compound, space group, case, experimental value, functional, remark, ionization energy [eV]
chalcopyrite copper aluminum ditelluride(110) surface, -, 8.5 Å thick film, -, HSE06, -, 5.62
KLaTi2O6, I-42m, "(100) surface, 10.9 Å film", -, PBE, -, 6.13
zhangpeishanite (BaFCl), -, "(100) surface plane, 11.1 Å thick film", -, LDA, -, 6.36
β-gallium telluride, -, "atomically thin sheet, 2-layer slab", GaTe (C2/m): ionisation energy 4.95 eV, r2SCAN, -, 5.14
periclase (magnesium oxide), -, "(001) surface plane, 17.0 Å thick film", MgO (Fm-3m): ionisation energy 6.7 eV (MIES), PBE+D4, -, 5.18
Sn2PtS3Se3, Cm, "sheet, 2 layers", -, rVV10, doubtful, 5.95
wurtzite aluminum antimonide(11-20) surface, -, 10.9 Å thick film, AlSb (phase not stated): ionisation energy 5.22 eV (photothreshold), PBE+D2, -, 4.97
Sn4Pb3GeSe8, -, atomically thin sheet, -, HSEsol, doubtful, 4.56
GST (Ge2Sb2Te5), "P-1, No. 2", "(100) surface plane, 10.2 Å thick film", -, LAK, -, 4.39
Ga2InAsSb2(11-20) surface, "P3m1, No. 156", 4.3 Å thick film, -, revPBE+D3, -, 4.70
corundum-type indium oxide(0001) surface, "R-3c, No. 167", 9.7 Å thick film, In2O3 (Ia-3): ionisation energy 8.15 eV, WC, -, 6.58
B1 rubidium fluoride(001) surface, -, 23.0 Å thick film, -, PBE+D3(BJ), -, 5.68
rhombohedral Sb2Se3, R-3m, "sheet, 1 layer", "Sb2Se3 (orthorhombic, Pbnm setting, Pnma): ionisation energy 5.13 eV ((100) face, XPS valence band edge and secondary electron cut-off)", r2SCAN+D4, -, 5.57
Sc3GaN4, I4/mmm, "(100) surface, 11.2 Å film", -, LDA, -, 4.28
K6Cl5Br(110) surface, "P2/m, No. 10", 3.9 Å thick film, -, PBE+D3, -, 5.44
cinnabar cadmium telluride(10-10) surface, -, 17.0 Å thick film, "CdTe (phase not stated): ionisation energy 5.78 eV (p-type, quoted as hole affinity)", PBE, -, 4.79